Compound & Symmetry & System & Theory & Remark & Result & expt. \\
\hline
BVCSi & R3m & - & LDA & - & E_form -0.03 eV atom⁻¹ & - \\
Ti2CO & R-3m & - & MACE-MPA-0 (machine-learned potential) & - & C44 100.6 GPa; isotropic Poisson ratio (VRH) 0.266; longitudinal acoustic velocity (polycrystalline average) 8.531 km s⁻¹; transverse elastic wave velocity in the polycrystal 4.814 km s⁻¹; ΘD (elastic) 737.2 K & - \\
MoTiTe4 & P-3m1 & -3% biaxial strain in the (0001) plane & rev-vdW-DF2 & - & cell parameter a 3.513 angstrom; lattice parameter c 28.33 angstrom; mass density 7.175 g/cm3; average nearest-neighbor distance ⟨dNN⟩ 2.741 angstrom; distance from molybdenum to the closest atom in its first coordination shell 2.727 angstrom; distance from Mo to its farthest first-shell neighbor 2.728 angstrom & - \\
LuYLa2O6 & P3m1 & - & PBEsol & - & effective mass of electrons 1.53 mₑ & - \\
MoO3-II & P2_1/m & +1.6% uniaxial strain along [010] & r2SCAN+rVV10 & - & min. optical phonon freq. at Γ (imag. as negative) 101.3 1/cm & - \\
SrTi2SnO6 & Fm-3m & - & SevenNet-0 (machine-learned potential) & without LO-TO splitting & highest optical phonon frequency at Γ 789 1/cm & - \\
SnHfS4 & P-3m1 & +1.6% uniaxial strain along [11-20] & r2SCAN+D3(BJ) & - & mean strain normal to the load axis -0.356 % & - \\
NbFeCo3Cu3 & P-4m2 & - & PBE & doubtful: it includes the strain energy of another functional's geometry & E_form 0.09 eV atom⁻¹ & - \\
Sc5YN6 & Pmmm & -3% biaxial strain in the (001) plane, other dimensions held & MACE-MPA-0 (machine-learned potential) & - & energy relative to the unstrained structure 33.66 meV per atom; average in-plane stress (tensile positive) -16.07 GPa & - \\
ordered Ta0.75Nb0.25NO & Cm & +3% biaxial strain in the (001) plane & r²SCAN & - & average in-plane stress (tensile positive) 12.88 GPa & - \\
GeSe & - & sheet, +3.2% biaxial strain in its plane & PBE & - & directionally averaged hole effective mass (harmonic mean) 0.246 mₑ & - \\
MnS & I-4m2 & - & LDA & - & maximum local spin moment 3.558 μB & MnS (Fm-3m): ordered moment = 4.54 μB (for Mn, at 4.2 K, by neutron diffraction) \\